According to PBEsol, rocksalt lead telluride (+1.5% biaxial strain in the (001) plane, other dimensions held) has an energy difference ΔE with respect to the unstrained lattice of 5.719 meV atom⁻¹ and an average in-plane normal stress (+ tensile, − compressive) of 1.761 GPa.
As measured, BN (F-43m) has an electron mobility of 825 cm²/(V s) (295 K, Hall mobility, Hall effect) and a hole mobility of 500 cm²/(V s) (cubic, 300 K, p-type, acceptor concentration 5e18 cm-3). According to PBEsol on HSE06 bands + SOC, c-boron nitride has an electron mobility (directional average, 300 K) of 1151 cm² V⁻¹ s⁻¹, a mean μe in the strained plane at room temperature of 1151 cm² V⁻¹ s⁻¹, a 300 K electron mobility, perpendicular to the plane of strain of 1151 cm² V⁻¹ s⁻¹, a p-type carrier mobility at room temperature (orientational average) of 345.2 cm² V⁻¹ s⁻¹, an average hole mobility in the strained plane at room temperature of 345.2 cm² V⁻¹ s⁻¹ and a hole mobility μ⊥ at room temperature (perpendicular to the strain plane) of 345.2 cm² V⁻¹ s⁻¹.